Computed values

[r2SCAN] Ag3SiF7 in #8: electron effective mass along [010] = 0.59 mₑ, electron effective mass m_e* at 5° from a = 0.60 mₑ, electron effective mass in a direction tilted 5 degrees from the perpendicular to the ab plane = 0.68 mₑ
[r2SCAN] Fr2YbF4 in #139: net magnetic moment μ = 0.02 μB/atom
[r2SCAN] Na4FeO4 (sodium ferrate(IV)) in #2: volume per atom = 13.1 Å3/atom; vs measured: volume = 13.48 Å³/atom (diffraction)
[r2SCAN+rVV10] HgSn3SbP in #11: width of the photon-energy range with hyperbolic dispersion = 0.00 eV, mean interband ε″ (800–2500 nm) = 49
[r2SCAN] SrMg4Pt2 in P42/mnm: mean Bader charge on strontium atoms = 1.38 e, mean Bader charge on magnesium atoms = 1.40 e, mean Bader charge on platinum atoms = -3.50 e
[r2SCAN] Mg3Cu4Ge2 in #189: N(E_F) = 0.36 per eV per atom
[r2SCAN+rVV10 shifted to the HSE06 gap] SiH2 in #11: direct absorption onset at α = 1 μm⁻¹ = 4.74 eV, calculated absorption threshold measured from the band-gap energy = 0.34 eV, direct absorption onset at α = 10 μm⁻¹ = 5.41 eV, optical absorption coefficient for vertical transitions at a wavelength of 589 nm = 0.00 per μm, η_max of an ideal 0.5 μm thick solar cell (direct transitions only) = 0.0 %
[r2SCAN] SrPd2In3 in C2/m: calculated band gap = 0.00 eV
[r2SCAN] Dy4GaSbS9 in #41, 121Sb Mössbauer spectrum: Sb isomer shift relative to InSb = -4.57 mm/s, Mössbauer quadrupole coupling of antimony = 11.19 mm/s, electric field gradient V_zz at Sb = -25.5 ×10²¹ V/m², (V_xx − V_yy)/V_zz at the Sb site = 0.65
[r2SCAN] Nb3Au in #123: optical dielectric constant (real part, 633 nm) = -2.5, optical dielectric constant (imaginary part, 633 nm) = 24
[r2SCAN] KYTi2O6 in C2/c: d_NN(Ti–O) = 1.76 Å, d_NN(Y–O) = 2.22 Å, d_NN(K–O) = 2.78 Å
[r2SCAN+rVV10 shifted to the HSE06 gap] GeH4 (germane) in #19: direct absorption onset at α = 1 μm⁻¹ = 7.25 eV, calculated absorption threshold measured from the band-gap energy = 0.03 eV, direct absorption onset at α = 10 μm⁻¹ = 7.66 eV, optical absorption coefficient for vertical transitions at a wavelength of 589 nm = 0.00 per μm, η_max of an ideal 0.5 μm thick solar cell (direct transitions only) = 0.0 %
[r2SCAN] Sc6IrSn2 in #189: bare Drude plasma energy = 2.40 eV, minimum unscreened plasma energy over polarizations = 1.61 eV, first (lowest) plasmon energy = 14.05 eV, opaque-surface solar absorptance α_sol = 51 %, visible light transmission (VLT) through a 10 nm film = 35 %, width of the photon-energy range with hyperbolic dispersion = 0.00 eV
[r2SCAN+rVV10] Cs2Pd2Au in #166: net magnetic moment μ = 0.05 μB/atom
[r2SCAN+rVV10 shifted to the HSE06 gap] beta-zirconium diiodide: refractive index extrapolated to infinite wavelength = 3.42, clamped-ion dielectric permittivity ε(∞) = 11.7, 589 nm refractive index = 3.01, long-wavelength Δn = 1.813, optical anisotropy Δn (589 nm) = 0.911, direct absorption onset at α = 1 μm⁻¹ = 0.83 eV
[r2SCAN] BaPdPtIn2 in #129: mean Bader charge on barium atoms = 1.31 e, mean Bader charge on palladium atoms = -0.78 e, mean Bader charge on platinum atoms = -1.37 e, mean Bader charge on indium atoms = 0.42 e